Task: estimate the HSE06 result for As1 Y1 [Pm-3m, No. 221] (same cell size and shape as YSb).
Answer: calculated band-gap energy 0.00 eV

Q: What does rVV10 give for S3 Ta4 Te5 [Cm, No. 8]?
A: The DOS within ~0.4 eV of E_F is 0.684 states/eV per atom.

Task: estimate the LDA result for C4H10N2O4 [Pccn] (-1% biaxial strain in the (010) plane).
Answer: calculated direct band gap 5.131 eV

Task: estimate the PBEsol result for Co6 Si4 Ti1 [P-6m2, No. 187] (8 GPa).
Answer: average volume per atom 11.1 Å³ per atom

Q: What does r²SCAN give for Al1 In3 N2 Sb2 [Cm, No. 8]?
A: The formation energy per atom is -0.04 eV atom⁻¹.

Q: What does PBEsol give for CrPt5 [Cmmm] (remark: doubtful)?
A: The magnetocrystalline anisotropy energy (positive for an easy axis) is -0.022 meV/atom and the magnetocrystalline anisotropy energy density (positive for an easy axis) is -0.242 MJ/m³.

Task: estimate the PBEsol result for Br2 Hf1 I4 In2 [C2/m, No. 12] ((100)-plane biaxial strain: +1.5%).
Answer: average volume per atom 36.1 Å³ per atom

Q: What does PBEsol give for scheelite-type CaMoO4 [I4_1/a, No. 88] ((100)-plane biaxial strain: +1.6%)?
A: The hole effective mass (harmonic mean over directions) is 2.093 mₑ, the strain energy per atom is 2.243 meV/atom and the average in-plane stress (σ_xx + σ_yy)/2 (tensile > 0) is 2.002 GPa.

Task: estimate the r²SCAN+D3(BJ) result for Br3 Se1 [Cm, No. 8].
Answer: calculated direct band gap 1.540 eV

Task: estimate the PBEsol result for ZnNi5 [Cmmm] (remark: without LO-TO splitting).
Answer: highest-frequency Γ mode without LO–TO splitting 294 cm⁻¹

Q: What does SevenNet-0 (machine-learned potential) give for In1 Sn1 Ti4 [P-6m2, No. 187] (remark: without LO-TO splitting)?
A: The highest-frequency Γ mode without LO–TO splitting is 228 cm⁻¹.

Q: What does PET-OMat-S (machine-learned potential) give for Ni1 P2 W1 [P6_3/mmc, No. 194]?
A: The single-crystal elastic constant C44 is 121.7 GPa, the Hill-averaged Poisson ratio is 0.251, the longitudinal wave velocity of the polycrystalline aggregate is 5.613 km s⁻¹, the polycrystalline transverse sound velocity is 3.238 km s⁻¹ and the elastic-constant Debye temperature T_D is 447.8 K.

Task: estimate the LDA result for B2 Cd1 F2 O3 [P31m, No. 157].
Answer: CBM effective mass 0.53 mₑ

Q: What does PBEsol give for Cd2 Hg2 S1 Te3 [P3m1, No. 156]?
A: The lowest zone-center optical phonon frequency (negative if imaginary) is 16.49 cm⁻¹.

When Mn (P4132) at ambient pressure is measured, the band gap is 0 eV (a metal, no gap).
Q: What does TASK give for Mn [P6_3/mmc, No. 194] (5 GPa)?
A: The calculated band-gap energy is 0.00 eV.

Q: What does PET-OMat-S (machine-learned potential) give for Cd3 Se2 Te2 Zn1 [R3m, No. 160]?
A: The single-crystal elastic constant C44 is 13.39 GPa, the Hill-averaged Poisson ratio is 0.331, the longitudinal wave velocity of the polycrystalline aggregate is 3.362 km s⁻¹, the polycrystalline transverse sound velocity is 1.692 km s⁻¹ and the elastic-constant Debye temperature T_D is 179.1 K.

Q: What does r²SCAN give for Hg1 Mg2 S2 Te1 [P3m1, No. 156] ([0001] axis strained uniaxially by -0.5%)?
A: The cell parameter a is 4.242 angstrom, the unit-cell parameter c is 20.65 angstrom, the density is 4.550 g/cm³, the mean distance to the closest neighbouring atom is 2.527 angstrom, the minimum first-shell distance around Te is 2.707 angstrom and the longest Te bond length in the first coordination shell is 2.841 angstrom.

Q: What does PET-OMat-S (machine-learned potential) give for Co2NiCu5 [C2/m]?
A: The average volume per atom is 11.5 Å³ per atom.

Q: What does HSE06 give for O6 Th1 Ti1 Zr1 [Cm, No. 8] (ε = +1.6% along [100], all other strain components zero)?
A: The calculated direct band gap is 5.099 eV, the strain energy per atom is 2.923 meV/atom and the applied uniaxial stress (σ > 0 for tension) is 4.122 GPa.

Task: estimate the HSE06+D3(BJ) result for Br [I4/mmm].
Answer: DOS within ~0.2 eV of E_F 0.330 states/eV per atom and Fermi velocity averaged over the Fermi surface 16.61 10⁵ m/s

Task: estimate the HSE06 result for Pd10 S7 Se1 [P1, No. 1] ([010] axis strained uniaxially by +1%).
Answer: calculated band-gap energy 0.00 eV

Task: estimate the vdW-DF-cx result for C1 O2 [P4_2/mnm, No. 136] (remark: doubtful).
Answer: hole effective mass (harmonic mean over directions) 3.166 mₑ

Task: estimate the WC result for Bi1 In1 [P4/nmm, No. 129] ((100)-plane biaxial strain: +3%) (remark: doubtful).
Answer: Fermi velocity averaged over the Fermi surface 6.644 10⁵ m/s

Task: estimate the r²SCAN result for Co1 O6 Ru1 Sr1 [P-31m, No. 162].
Answer: DOS within ~0.4 eV of E_F 0.421 states/eV per atom, spin polarization P close to the Fermi level -31.71 % and highest spin moment of any atom 1.715 μB